formula; space group; case; theory; net magnetic moment [μB/atom]; experiment
SnFe3; Fm-3m; -; r2SCAN; 1.81; SnFe3 (P63/mmc): net moment 1.7 μB/atom (at 2 K, by SQUID magnetometry, on a single crystal)
CoPtNi; Imm2; (010) surface, 5.4 Å film; vdW-DF-cx; 1.00; -